First-principles data

HSE06+D3 predicts that magnesium diiodide (Ibam, No. 72) has a calculated Eg (direct) of 4.55 eV, a calculated electronic band gap Eg with SOC included of 4.27 eV, a density of 4.10 g/cm3 and a signed distance to the hull of all other phases (positive above) of 118 meV/atom. Experimentally, MgI2 (P-3m1) has a density of 4.43 g/cm³ (observed density).
PBE0 gives bismuth orthoborate (P2_1/c, No. 14) a calculated Eg (direct) of 5.38 eV, a density of 6.70 g/cm3 and a signed distance to the hull of all other phases (positive above) of 6 meV/atom.
HSE06 predicts that tin diiodide (P4_2/mnm, No. 136) has a calculated Eg (direct) of 2.09 eV. In the lab, SnI2 (layered 2H-PbI2 type (1T) monolayer, P-3m1) shows a band gap of 2.94 eV (monolayer, film, scanning tunnelling spectroscopy).
r2SCAN gives La6Mg3W4N16 (I-43d) a calculated Eg (direct) of 2.89 eV.
HSE06 gives ScAsO3 (R-3) a calculated Eg (direct) of 4.82 eV.
HSE06 predicts that Na8Li(CN2)3(N3)3 (P4/mmm, No. 123) has a calculated Eg (direct) of 4.11 eV.
HSE06 predicts that the zinc beryllium nitride ZnBe2N2 (P-3m1, No. 164) has a calculated Eg (direct) of 5.11 eV, a density of 4.85 g/cm3 and a signed distance to the hull of all other phases (positive above) of 102 meV/atom.
HSE06 gives trifluorophosphine (P6_3mc, No. 186) a calculated Eg (direct) of 7.49 eV.
HSE06 predicts that AuSiAs (R3m, No. 160) has a calculated Eg (direct) of 1.96 eV.
HSE06 gives the strontium platinum oxide SrPtO2 (Pmmm, No. 47) a calculated Eg (direct) of 3.12 eV.
HSE06 predicts that SnTe3O8 (Ia-3, No. 206) has a calculated Eg (direct) of 4.65 eV, a density of 5.75 g/cm3 and a signed distance to the hull of all other phases (positive above) of -4 meV/atom. In the lab, it shows a density of 6.04 g/cm³ (cubic, calculated from lattice parameter, X-ray density).
HSE06 predicts that cesium trichlorostannate (R3c, No. 161) has a calculated Eg (direct) of 3.47 eV. In experiments on CsSnCl3 (cubic perovskite, Pm-3m), the band gap is 2.83 eV (powder, 300 K, UV-visible diffuse reflectance).
HSE06 predicts that the strontium iridium phosphide SrIr2P2 (P3_221, No. 154) has a calculated Eg (direct) of 0.62 eV.
HSE06 predicts that AcZnAsO (Cmcm, No. 63) has a calculated Eg (direct) of 0.26 eV, a density of 8.18 g/cm3 and a signed distance to the hull of all other phases (positive above) of 321 meV/atom.
r2SCAN gives Sr4V2O4(Se2O5)(SeO3)4 (Fdd2, No. 43) a calculated Eg (direct) of 3.00 eV. As measured, Sr4V2O4(Se2O5)(SeO3)4 (Fdd2) has a band gap of 2.66 eV (powder, UV-vis diffuse reflectance).
HSE06 predicts that BaAgTiSbO6 (F-43m, No. 216) has a calculated Eg (direct) of 3.47 eV.